BSb (space group No. 216)
functional: GGA-PBEsol
length of lattice vector a: 5.222 Å

CsGdZnTe3 (space group Cmcm), on the r2SCAN+rVV10 structure
functional: HISS
theoretical electronic band gap: 2.36 eV
expt.: band gap = 2.12 eV (orthorhombic, approximate)

chalcopyrite CuAlS<sub>2</sub> (space group No. 122), single point on the r2SCAN geometry
functional: RPA
bulk modulus: 82 GPa
expt.: bulk modulus = 94 GPa (chalcopyrite)

D019 Mn<sub>3</sub>Ge
functional: BLYP
atomic volume: 12.8 Å³ per atom

calcite-type ZnCO<sub>3</sub>
functional: B3LYP
theoretical minimum direct band gap: 6.93 eV

BaTi<sub>4</sub>O<sub>9</sub> (space group No. 59)
functional: revPBE
enthalpy of formation: -2.93 eV/atom

RhGa3 (space group P42/mnm)
functional: HSEsol
enthalpy of formation: -0.58 eV/atom
expt.: formation enthalpy = -179 kJ/mol (by direct synthesis calorimetry)

AuTeI (space group No. 14), geometry from r2SCAN plus rVV10 nonlocal correlation
functional: QSGW
theoretical electronic band gap: 1.69 eV
expt.: optical gap = 0.9 eV (approximate value, spectral reflectance)

Eu2O2(SO4) (space group C2/c)
functional: HSE06+D3
spin moment per Eu atom: 5.88 Bohr magnetons
spin moment per O atom: 0.05 Bohr magnetons

K<sub>2</sub>Mg(CO<sub>3</sub>)<sub>2</sub> (space group No. 166)
functional: revPBE
bulk modulus: 35 GPa
expt.: bulk modulus = 57 GPa (single crystal, synchrotron single-crystal XRD in a diamond-anvil cell)

α-Bi<sub>2</sub>O<sub>3</sub> (space group No. 14)
functional: rVV10
longitudinal wave velocity v<sub>l</sub>: 3.44 km s⁻¹
S-wave velocity V<sub>S</sub>: 1.85 km s⁻¹
Debye temperature: 236 K
expt.: Debye temperature = 316 K (α)

K<sub>2</sub>EuSiSe<sub>5</sub> (space group No. 14)
functional: r2SCAN+rVV10
length of lattice vector a: 11.621 Å
lattice constant b: 9.776 Å
cell parameter along the c axis: 8.822 Å
angle β between lattice vectors a and c: 91.28 degrees

SmBiW<sub>2</sub>O<sub>9</sub> (space group No. 62)
functional: B3LYP
remark: 4f levels left out
theoretical electronic band gap: 4.65 eV

CeSn<sub>3</sub> (space group No. 221)
functional: B3LYP
magnetization M: 0.27 μB/atom

Fe7C3 (space group Pnma)
functional: r2SCAN, Reuss's bound at 300 K
bulk modulus: 227 GPa
expt.: Fe7C3 (hexagonal, ferromagnetic, P63mc): bulk modulus = 201 GPa (300 K, powder XRD in diamond-anvil cell and multi-anvil press)

CrOCl (space group No. 59)
functional: B3LYP
remark: it relaxed far from the starting structure
spin moment per Cr atom: 2.48 Bohr magnetons

Li2ZrF6 (space group P-31m)
functional: optB86b-vdW
enthalpy of formation: -3.56 eV/atom

W18O49 (space group P2/m)
functional: revTPSS
length of lattice vector a: 14.121 Å
lattice constant b: 3.803 Å
cell parameter along the c axis: 17.792 Å
angle β between lattice vectors a and c: 110.62 degrees
expt.: a = 18.334, b = 3.786, c = 14.044 Å (diffraction structure determination, on the paper's own axes)

γ-CsPbI3 (space group Pnma)
functional: HSE06+D3
enthalpy of formation: -1.12 eV/atom
expt.: formation enthalpy = -538.9 kJ/mol, or -1.117 eV/atom (solution calorimetry in DMSO)

BiCuOSe (space group No. 129)
functional: vdW-DF3-opt2
bulk modulus: 82 GPa
expt.: bulk modulus = 83 GPa (powder, synchrotron XRD in diamond anvil cell)

B2 CsBr
functional: revTPSS
isotropic shear modulus: 8.47 GPa
isotropic Young's modulus: 20.8 GPa
effective isotropic Poisson ratio: 0.230
C<sub>11</sub>: 27.9 GPa
C<sub>12</sub>: 5.4 GPa
C<sub>13</sub>: 5.4 GPa
expt.: shear modulus = 8.9 GPa (298 K, Hill average of single-crystal elastic constants, ultrasonic), Young's modulus = 22.39 GPa (CsCl structure, polycrystal, 298 K, Voigt-Reuss-Hill average of single-crystal constants, from single-crystal elastic constants), Poisson's ratio = 0.262 (polycrystal, 260 K, Hill average computed from single-crystal elastic constants), C11 = 30 GPa (single crystal, 298 K, adiabatic), C12 = 8.4 GPa (single crystal, 293 K, ultrasonic)

ZnAl2O4 spinel (space group Fd-3m)
functional: optB86b-vdW
remark: without LO-TO splitting
highest-frequency Γ mode without LO–TO splitting: 752 cm-1
expt.: highest zone-centre phonon = 758 cm⁻¹ (single crystal, Raman)

Be<sub>2</sub>SiO<sub>4</sub> (space group No. 148)
functional: HSE
theoretical minimum direct band gap: 7.97 eV
expt.: band gap = 8.5 eV (single crystal, 300 K, estimate from VUV reflection and luminescence excitation spectra)

NiTa<sub>2</sub>O<sub>6</sub> (space group No. 136), crystal structure from r2SCAN with D4 dispersion
functional: HSE
remark: on the structure from r²SCAN+D4
high-frequency dielectric constant: 4.83